DFT results

Formula	Space group	System	Functional	Remark	Result	measured
B2 RuHf	-	-	rev-vdW-DF2	-	c44 81.69 GPa; Poisson's ratio from the Hill-averaged bulk and shear moduli 0.286; speed of sound (longitudinal, polycrystalline) 4.969 km/s; transverse acoustic velocity v_T in polycrystalline form 2.720 km/s; Debye temperature from elastic constants 352.1 K	-
cubic SmLa intermetallic	No. 221	-	PBE	doubtful: it includes the strain energy of another functional's geometry	energy per atom referenced to the P4/mmm structure 52.00 meV/atom	-
trigonal SnGe6Pb	No. 156	ε_biax = +2.25% in the (0001) plane	AM05	-	density of states N(E) averaged over approximately E_F ± 0.2 eV 0.104 states/eV per atom; half-trace of the in-plane stress tensor (compression negative) 2.242 GPa	-
monoclinic ordered Ga2S1.5Se1.5	No. 10	-	LDA	-	ΔE_f -0.59 eV/atom	-
orthorhombic ZrGeO4	No. 65	-	HSE06	-	computed E_gap 3.12 eV	-
trigonal indium aluminum nitride InAl5N6	No. 156	under 5 GPa	SCAN	-	volume 10.9 Å3/atom	-
3C-BaRuO3	-	+2% strain along the [111] axis, no transverse cell relaxation	SevenNet-0 (machine-learned potential)	-	strain energy 3.730 meV/atom; applied uniaxial stress (σ > 0 for tension) 4.312 GPa	-
BiTeI	-	sheet, +1% biaxial strain in its plane	PBEsol	doubtful	ionization energy 5.93 eV	-
trigonal Mg4As2O9	No. 165	ε_biax = -3.6% in the (0001) plane	PBE	-	volume 9.6 Å3/atom	-
trigonal W3Se4Te2	No. 156	-	rVV10	-	D_calc 8.956 g/cc; average nearest-neighbor distance 2.632 Å; lattice parameter along the a axis 3.428 Å; lattice constant c 20.45 Å; average nearest-neighbor distance at the 6-coordinate W site 2.656 Å	-
T′-phase Eu2CuO4	-	-	PW91	-	magnetic moment 1.69 Bohr magnetons per atom	-
cubic CaTiO3	Pm-3m	-	rigid-ion Morse (force field)	-	volume 11.4 Å3/atom	CaTiO3 (Pnma): volume = 11.18 Å³/atom (298 K, diffraction)
2H-SnS2	-	strained +1.5% in shear between [11-20] and [1-100]	PBE0	-	computed E_gap 2.58 eV	unstrained SnS2 (berndtite, P-3m1): band gap = 2.1 eV
moissanite-6H (SiC)	-	ε_biax = -0.8% in the (0001) plane	GFN1-xTB (tight binding)	-	volume 11.1 Å3/atom	unstrained SiC (6-layer polytype, P63mc): volume = 10.36 Å³/atom (diffraction)
h-WO3	No. 191	-	LDA	-	volume 14.7 Å3/atom	volume = 14.99 Å³/atom (diffraction)
trigonal cadmium manganese selenide CdMn3Se4	No. 156	-	r2SCAN	-	electron band mass 0.11 mₑ	-